Calculated properties

When SnSi2Ge3 (Imm2, #44) is calculated with GFN1-xTB (tight binding), the θD from elastic constants is 315.5 K. When NiFe2 (C2/m, #12) is calculated with MEAM (force field) (remark: doubtful: it relaxed to a cell whose proportions differ from the given one's by over 8%), the θD from elastic constants is 393.1 K. Experimentally, NiFe2 (alloy, Fm-3m) has a Debye temperature of 372.7 K (from elastic constants, from ultrasonic elastic constants at 298 K). We ran GGA-PBE on B2 CuSc (Pm-3m) and found that its θD from elastic constants is 359.6 K. We ran PET-OMat-S (machine-learned potential) on TaP (Fm-3m, #225) and found that its θD from elastic constants is 341.4 K. When tetragonal NbRu is calculated with r²SCAN, the θD from elastic constants is 326.1 K. We ran GGA-PBEsol on Co (Fm-3m, #225) and found that its θD from elastic constants is 545.4 K. Experimentally, it has a Debye temperature of 410 K (cubic). We ran GGA-PBEsol on In3As2Sb (Imm2, #44) and found that its θD from elastic constants is 220.6 K. We ran r²SCAN on MnTe (Cmc21, #36) and found that its θD from elastic constants is 166.9 K. Measurements on MnTe (hexagonal, P63/mmc) find a Debye temperature of 160 K. When ordered Sn0.125Si0.875C (Cm, #8) is calculated with PET-OMat-S+D3(BJ) (machine-learned potential), the θD from elastic constants is 956.9 K. When MoTaSi2 (R-3m) is calculated with GGA-PBE, the θD from elastic constants is 290.2 K. When Ni (Fm-3m, #225) is calculated with GGA-PBEsol, the θD from elastic constants is 524.5 K. As measured, Ni (Fm-3m) has a Debye temperature of 440 K (calorimetric, low-temperature limit). When SnSi5 (P2/m) is calculated with PET-OMAD-S (machine-learned potential), the θD from elastic constants is 420.5 K. We ran GGA-PBEsol on ordered Cd0.5Zn0.5S (P3m1, #156) and found that its θD from elastic constants is 269.5 K. When KCuO (P4/mmm, #123) is calculated with GGA-PBE, the θD from elastic constants is 327.2 K. We ran GGA-PBE on InYAl2N4 (P-42m, #111) and found that its θD from elastic constants is 481.1 K. We ran GGA-PBE on KLaSn2O6 (P4/mmm, #123) and found that its θD from elastic constants is 508.9 K. When ordered Ga0.5Al0.5Sb (P-4m2, #115) is calculated with GGA-PBE, the θD from elastic constants is 265.3 K. We ran r²SCAN on MgB2 (P6/mmm, #191) (on the lattice of HoB2) and found that its θD from elastic constants is 792.2 K. As measured, unstrained MgB2 (phase not stated) has a Debye temperature of 1050 K (calorimetric, from fields 0-9 T, specific heat). We ran GGA-PBEsol on Ga3P2Sb (I-4m2) and found that its θD from elastic constants is 348.1 K. We ran GGA-PBE on zinc-blende HgTe and found that its θD from elastic constants is 131.4 K. Experimentally, it has a Debye temperature of 142 K (zinc blende, from elastic constants). When AlGa4PAs4 (Cm, #8) is calculated with SevenNet-l3i5+D3(BJ) (machine-learned potential), the θD from elastic constants is 300.0 K. When ordered Mg0.875Zn0.125Se (Cmmm, #65) is calculated with r²SCAN, the θD from elastic constants is 383.5 K. We ran EAM (force field) on 4H hexagonal Ag (started as P63/mmc) and found that its θD from elastic constants is 219.7 K. When Ag (Fm-3m) is measured, the Debye temperature is 220 K (approximate, rounded value). When PtNiSn2 (P-3m1, #164) is calculated with GGA-PBE, the θD from elastic constants is 259.7 K. We ran SevenNet-0 (machine-learned potential) on ordered Ge1.5Si1.5N4 (C2, #5) and found that its θD from elastic constants is 749.9 K. When SnGe3Si2N8 (Pm, #6) is calculated with PET-OMAD-S (machine-learned potential), the θD from elastic constants is 570.9 K. We ran GFN1-xTB (tight binding) on TiSi3C4 (P3m1, #156) and found that its θD from elastic constants is 767.2 K. We ran LDA on ordered Hg0.2Zn0.8S (I-4m2, #119) and found that its θD from elastic constants is 302.4 K. We ran GGA-PBE on CuZnO2 (P3m1, #156) and found that its θD from elastic constants is 351.9 K. When CrSi2 (I4/mmm, #139) is calculated with MACE-MPA-0 (machine-learned potential), the θD from elastic constants is 772.9 K. In the lab, CrSi2 (P6222) shows a Debye temperature of 793 K (single crystal, from elastic constants, from the single-crystal elastic constants of Nakamura). When TiTaSi2 (P4/mmm, #123) is calculated with r²SCAN, the θD from elastic constants is 367.1 K. When BaSnN3 (Pm-3m) is calculated with MACE-MPA-0 (machine-learned potential), the θD from elastic constants is 264.3 K.